DFT results

1. W3MoSe8 (Pmm2), biaxially strained by +1.5% in the (010) plane: PBE+D3(BJ) computed band gap 0.78 eV
2. Sn5S2Se3 (R-3m), uniaxial [100] strain of -1%: CHGNet 0.3.0 (machine-learned potential) energy relative to the unstrained cell 0.047 meV/atom, uniaxial stress, positive in tension -0.049 GPa
3. HfTaC2 (Pm), +1.5% [001]/[010] shear strain: PET-MAD-S 1.6 (machine-learned potential) energy relative to the unstrained cell 1.572 meV/atom, shear stress 2.936 GPa
4. tin(IV) oxide (SnO2) (P42/nmc): PET-OMat-S+D3(BJ) (machine-learned potential) volume 11.7 Å³ per atom [experimental value: SnO2 (P42/mnm): volume 11.92 Å³/atom (diffraction)]
5. Pb2SeTe (P4mm): GFN1-xTB (tight binding) volume 28.9 Å³ per atom
6. fluorite-type LuH2 (Fm-3m): r²SCAN volume 10.4 Å³ per atom [experimental value: volume 10.62 Å³/atom (diffraction)]
7. HfZrV2Si2Ge2 (Pmm2), uniaxial [001] strain of -2.25%: GGA-PBE density of states within about 0.4 eV of the Fermi level 0.774 states/eV per atom
8. GaInAsSb (C2/m), P = 4 GPa: GGA-PBE density of states within about 0.2 eV of the Fermi level 0.363 states/eV per atom
9. Ni5Co4Pd (P4/m): GGA-PBEsol volume 11.0 Å³ per atom
10. Li6SiWS8 (P-42m): GGA-PBE density 1.936 g/cm³, mean distance to the nearest neighbour 2.279 Å, lattice constant a 6.055 Å, lattice constant c 11.93 Å, mean distance from the Si site to its 4 nearest neighbours 2.150 Å
11. MgZn2O3 (P3m1), P3m1-type order, 17% pairs of dissimilar atoms: GGA-PBEsol formation energy -1.86 eV per atom
12. h-boron nitride, biaxially strained by +0.5% in the (0001) plane: GW (G₀W₀@PBE) computed band gap 4.84 eV [experimental value: unstrained BN (hexagonal, P63/mmc): band gap 6.4 eV (approximate)]